First-principles data

| Formula | Space group | Case | Method | Remark | Result | observed |
|---|---|---|---|---|---|---|
| 2H-CuAlO2 | P63/mmc | - | PBE+U | doubtful: it includes the strain energy of another functional's geometry | ΔE (vs. P3m1 phase) -402.3 meV/atom | - |
| monoclinic La4Y2O9 | C2/m, No. 12 | - | DFT-PBE | - | V/N 15.8 Å^3/atom | - |
| orthorhombic CaSnZr2O6 | Pmm2, No. 25 | cell parameters taken from SrSnZr2O6 | DFT (LDA) | - | calculated direct gap Eg,dir 2.881 eV | - |
| tetragonal La2AgZnSb4 | P-4m2, No. 115 | biaxially strained by -1% in the (001) plane | DFT-r2SCAN | - | lattice parameter along the a axis 4.394 Å; c 10.95 Å; crystallographic density Dx 7.370 g/cm3; average nearest-neighbor distance 3.022 Å; minimum first-shell distance around La 3.322 Å; largest La–ligand distance in the first coordination shell 3.686 Å | - |
| monoclinic Cd3ZnSe4 | Pm, No. 6 | under an applied pressure of 4 GPa | HSE06@PBE | - | calculated bandgap energy 1.74 eV | - |
| hexagonal ZnSe | - | - | DFT (LDA) | - | V/N 21.5 Å^3/atom | volume = 22.39 Å³/atom (diffraction) |
| cubic Zn3P2 | Pn-3m, No. 224 | - | DFT-PBEsol | - | enthalpy of formation 0.01 eV atom⁻¹ | Zn3P2 (P42/nmc): formation enthalpy = -159 kJ/mol (298 K, relative to white phosphorus) |
| ScGaN2 | P4/mmm | +4.5% biaxial strain in the (001) plane, other dimensions held | DFT-PBEsol | - | strain energy per atom 53.95 meV/atom; mean biaxial stress (tension positive) 16.56 GPa | - |
| orthorhombic ScPb2NbO6 | Pmm2, No. 25 | -1.6% [010] uniaxial strain | MACE-MPA-0 (machine-learned potential) | - | strain energy per atom 1.663 meV/atom; tension-positive uniaxial stress -2.228 GPa | - |
| TiNiSi4 | Amm2 | - | WC | - | density of states within about 0.2 eV of the Fermi energy 0.542 states/eV per atom | - |
| rhombohedral HgZnSe2 | R3m, No. 160 | biaxially strained by +2% in the (0001) plane | r²SCANh | - | calculated bandgap energy 0.79 eV | - |
| Ta3AlC2 MAX phase | - | uniaxial [0001] strain of -2.25%, laterally clamped | DFT-PBEsol | - | density of states within about 0.4 eV of the Fermi energy 0.208 states/eV per atom; strain energy per atom 8.841 meV/atom; tension-positive uniaxial stress -9.565 GPa | - |